First-principles data

## FeAl (Pm-3m)
revPBE results
volume: 12.3 A^3/atom
experimental value: volume = 12.32 Å³/atom (diffraction)

## monoclinic ZrO2 (P21/c)
BLYP results
rigidity modulus μ of the isotropic aggregate: 82.9 GPa
orientation-averaged Young's modulus: 216 GPa
ν_iso: 0.301
C11: 312 GPa
C12: 135 GPa
C13: 102 GPa
experimental value: shear modulus = 96.5 GPa (monoclinic), Young's modulus = 241 GPa (monoclinic), Poisson's ratio = 0.3 (monoclinic, ceramic)

## rhombohedral CsGeI3
hybrid DFT (HSE06) results
unit-cell parameter a: 8.460 Å
length of lattice vector c: 10.889 Å
experimental value: a = 8.358, c = 10.61 Å (293 K, diffraction)

## monazite EuPO4
hybrid DFT (HSE06) results
calculated Eg^dir: 2.95 eV

## α-SnO (P4/nmm)
BEEF-vdW results
heat of formation: -1.31 eV atom⁻¹
experimental value: formation enthalpy = -286.2 kJ/mol (298 K)

## Rb3Ta2AsS11 (Cc)
HSEsol results
heat of formation: -0.96 eV atom⁻¹

## kalininite (ZnCr2S4)
r2SCAN0 results
calculated Eg^dir: 2.86 eV

## Bi4O3(BO3)2 (P21/c)
B3LYP results
heat of formation: -1.71 eV atom⁻¹

## monoclinic NiP2 (C2/c)
DFT-PBE results
volume: 14.9 A^3/atom
experimental value: volume = 14.50 Å³/atom (diffraction)

## Cs2AgVS4 (Fddd)
HSE06+D3 results
heat of formation: -1.08 eV atom⁻¹

## high-temperature GeS2, structure relaxed with r2SCAN+rVV10
hybrid DFT (HSE06) results
remark: it relaxed far from the starting structure
calculated Eg^dir: 3.47 eV

## chalcopyrite ZnSnAs2 (I-42d)
optB86b-vdW results
heat of formation: -0.17 eV atom⁻¹
experimental value: formation enthalpy = -58.6 kJ/mol

## Co4Nb2O9 (P-3c1)
PBE+U results
remark: in its own antiferromagnetic order
magnetic moment per atom: 0.00 μ_B/atom

## Ge
revPBE+D3 results
volume: 22.9 A^3/atom
experimental value: volume = 22.63 Å³/atom (298 K, diffraction)

## VCo3 (P63/mmc)
r2SCAN+D3 results
heat of formation: -0.05 eV atom⁻¹

## Lu2O3 (Ia-3)
DFT (LDA) results
C33: 258 GPa
C44: 85.0 GPa
C66: 85.0 GPa